First-principles data

Al2 Ga1 In1 S6 [P-3m1, no. 164]
functional: PBE0@PBE
theoretical lowest direct band-gap energy E_dir: 2.646 eV

LaLuO3 (lanthanum lutetium oxide) [P3m1, no. 156]
functional: LDA (VWN)
theoretical energy band gap: 4.0 eV
measured: LaLuO3 (perovskite, Pnma): optical gap 5.6 eV

S5 Ta1 V1 [Pm, no. 6], at 5 GPa
functional: PBEsol
volume: 18 Å3/atom

β-Si3N4 [P63/m], -1.6% biaxial strain in the (0001) plane
functional: RPBE
theoretical energy band gap: 4.1 eV
measured: unstrained Si3N4 (amorphous): band gap 5.0 eV (298 K)

ordered WSe0.5Te1.5 [C2/m, no. 12]
functional: r²SCAN+rVV10
theoretical energy band gap: 0.9 eV

ordered WS1.5Se0.5 [P21/m, no. 11]
functional: GFN1-xTB (tight binding)
remark: doubtful: it relaxed to a cell whose proportions differ from the given one's by over 8%
energy per atom referenced to the Pmm2 atomic arrangement: 5.084 meV/atom

Pb1 Sn1 Te2 [P4/mmm, no. 123], -0.75% uniaxial strain along [100]
functional: vdW-DF
theoretical energy band gap: 0.4 eV

Li3 Pd1 [Pm-3m, no. 221]
functional: PBE
lowest zone-centre optic mode frequency (negative when imaginary): 201.2 cm^-1

NbSTe [R3m]
functional: rVV10
heat of formation: -0.8 eV/atom

C2 N3 Nb4 V1 [P-6m2, no. 187]
functional: MACE-MPA-0 (machine-learned potential)
volume: 11 Å3/atom

Al1 As6 Ga2 In3 [P3m1, no. 156]
functional: PBEsol
volume: 25 Å3/atom

SnO2 (tin dioxide) [C2221, no. 20]
functional: r2SCAN
volume: 23 Å3/atom
measured: SnO2 (P42/mnm): volume 11.92 Å³/atom (diffraction)

InBi (indium bismuthide) [Pmmn, no. 59], -3% biaxial strain in the (001) plane, other dimensions held
functional: RPBE+D3
remark: doubtful: it includes the strain energy of another functional's geometry
strain-induced change in total energy: 60.12 meV/atom

ordered In0.5Al0.5N [P3m1, no. 156]
functional: GW (G0W0@PBE)
theoretical energy band gap: 1.5 eV
measured: In0.5Al0.5N (alloy, wurtzite, P63mc): optical gap 2.56 eV (film, sputtered on sapphire, degenerate n-type 10^20-10^21 cm-3, Burstein-Moss shifted)

Ni1 Ru1 Si4 [R-3m, no. 166]
functional: PET-OMat-S (machine-learned potential)
volume: 14 Å3/atom

ordered InSb0.75As0.25 [P-43m, no. 215]
functional: AM05
volume: 34 Å3/atom